CSe2 (No. 205) was studied in HSE (remark: doubtful: it includes the strain energy of another functional's geometry), where its enthalpy of formation equals 0.72 eV/atom. HgGaCl4 (No. 2) was studied in SevenNet-0+D3(BJ) (machine-learned potential), where its volume equals 27.5 Å^3/atom. Within GGA-PBEsol, Sr2BiSbO6 (No. 12) is found to have a ⟨d⟩ from the Sr site to its 12 NNs of 2.994 Å. Within GGA-PBEsol, Fe4CoPd3 (No. 123) is found to have a volume of 12.7 Å^3/atom. Within HSE, Pb2SeTe (No. 74) is found to have a unit-cell edge length a of 8.977 Å, a b of 12.69 Å, a unit-cell edge length c of 8.978 Å, a crystal density of 8.062 g/cm3 and an avg. NN distance r_NN of 3.140 Å. Sr3Ga2O6 (No. 167) was studied in r²SCAN (remark: doubtful), where its harmonic mean of the directional hole effective masses equals 3.561 m_0. Co5Si3 (No. 65) was studied in SevenNet-l3i5 (machine-learned potential), where its B_0 equals 219 GPa. Within r2SCAN+D3(BJ), C10H10O4Te2 (No. 2) (under an applied pressure of 1.5 GPa) (remark: doubtful: the cell may not be fully relaxed) is found to have a conduction-band effective mass of 1.29 m_0. Within GGA-PBEsol, Y2Co2CIn2 (No. 12) is found to have a volume of 18.1 Å^3/atom. C7H5IO2 (No. 4) (under an applied pressure of 1.5 GPa) was studied in HSE06+D3(BJ) (remark: doubtful), where its harmonic mean of the directional hole effective masses equals 1.435 m_0. L12 VPt3 (+3% equibiaxial strain in (001)) was studied in GGA-PBEsol (remark: doubtful), where its ⟨v_F⟩ equals 2.428 10⁵ m/s and its E_strain equals 27.46 meV atom⁻¹. Within r²SCAN, orthorhombic CaZrO3 (No. 62) (under an applied pressure of 8 GPa) is found to have a calculated E_g of 4.65 eV. Hf3Co4Ge4 (No. 71) was studied in r²SCAN, where its crystal density equals 11.11 g/cm3, its avg. NN distance r_NN equals 2.459 Å, its unit-cell edge length a equals 3.786 Å, its b equals 6.566 Å, its unit-cell edge length c equals 12.77 Å and its mean first-shell distance at the Hf site equals 2.787 Å. Within rev-vdW-DF2, Se (No. 20) (uniaxial strain ∥ [100]: +0.5%) is found to have a longest Se bond length in the first coordination shell of 2.518 Å and a mean lateral strain ε_lat of 0.001 %. TaSe2 (No. 166) (at the lattice parameters of TaS2) was studied in r2SCAN+D3(BJ), where its B_0 equals 92 GPa. Experiment gives unstrained TaSe2 (phase not stated) a bulk modulus of 44 GPa. AgF2H (No. 166) was studied in GGA-PBEsol, where its volume equals 13.8 Å^3/atom. Within LDA, KSbF6 (No. 225) (remark: doubtful) is found to have a harmonic mean of the directional hole effective masses of 8.789 m_0. Within optPBE-vdW, Sr3Fe2O5 (No. 65) is found to have a DOS within ~0.2 eV of E_F of 0.527 states/eV per atom, a near-E_F spin polarization of -56.48 % and a largest local magnetic moment (spin contribution) of 2.803 μ_B. Experimentally, Sr3Fe2O5 (Immm) has an ordered moment of 2.76 μB (for Fe, at 1.4 K, by neutron diffraction, on a powder). Within PBEsol+DMFT, SrRuTeO6 (No. 162) is found to have a largest persistent d-electron local moment in the paramagnet of 0.954 μ_B, a maximum instantaneous local moment of a d shell of 1.878 μ_B and a QP mass enhancement of 1.756. Within HSE06+D3(BJ), Hf3S2Te4 (No. 156) is found to have a DOS within ~0.2 eV of E_F of 0.091 states/eV per atom. NbAu2Co (No. 123) (at the lattice parameters of NbIr2Co) was studied in SCAN+rVV10, where its DOS within ~0.2 eV of E_F equals 0.928 states/eV per atom, its ⟨v_F⟩ equals 2.892 10⁵ m/s, its near-E_F spin polarization equals 48.38 % and its largest local magnetic moment (spin contribution) equals 1.683 μ_B. C7H4Br2O (No. 4) was studied in HSE06+D3, where its mean first-shell distance at the Br site equals 1.877 Å. Within PET-OMat-S (machine-learned potential), KNbS2 (No. 187) is found to have a G_Hill of 38.38 GPa, an E_VRH of 98.06 GPa, an elastic stiffness constant C11 of 123.4 GPa, an elastic stiffness constant C12 of 61.00 GPa, an elastic stiffness constant C13 of 34.61 GPa and an elastic stiffness constant C33 of 154.1 GPa. Ca2N (No. 166) was studied in rev-vdW-DF2, where its DOS within ~0.2 eV of E_F equals 0.306 states/eV per atom and its ⟨v_F⟩ equals 4.521 10⁵ m/s. PtAlO4 (No. 113) was studied in PET-OMAD-S (machine-learned potential), where its volume equals 9.8 Å^3/atom. Within GGA-PBEsol, YIn3C3 (No. 194) is found to have an elastic stiffness constant C13 of 57.24 GPa, an elastic stiffness constant C33 of 188.9 GPa, an elastic stiffness constant C44 of 75.65 GPa, a Poisson's ratio from the Hill-averaged bulk and shear moduli of 0.227, a polycrystalline longitudinal elastic wave velocity v_l of 5.754 km s⁻¹ and a polycrystalline transverse sound velocity of 3.418 km s⁻¹. Ca4Bi2O (No. 139) was studied in vdW-DF-C09, where its harmonic mean of the directional hole effective masses equals 0.184 m_0. Within PET-OMat-S (machine-learned potential), Y2Mn3CoSi4 (No. 115) is found to have a G_Hill of 72.03 GPa, an E_VRH of 181.2 GPa, an elastic stiffness constant C11 of 201.8 GPa, an elastic stiffness constant C12 of 94.31 GPa, an elastic stiffness constant C13 of 88.52 GPa and an elastic stiffness constant C33 of 178.8 GPa. Cr6In6P2N (No. 12) was studied in GGA-PBEsol, where its enthalpy of formation equals -0.04 eV/atom. MgSnSeTe (No. 186) was studied in r2SCAN+rVV10, where its volume equals 31.2 Å^3/atom. Within GGA-PBEsol, Al8SiCN4S2 (No. 38) (uniaxial strain ∥ [100]: -1.5%) is found to have a volume of 13.7 Å^3/atom. Ta4Ru (No. 87) was studied in rev-vdW-DF2, where its volume equals 17.0 Å^3/atom.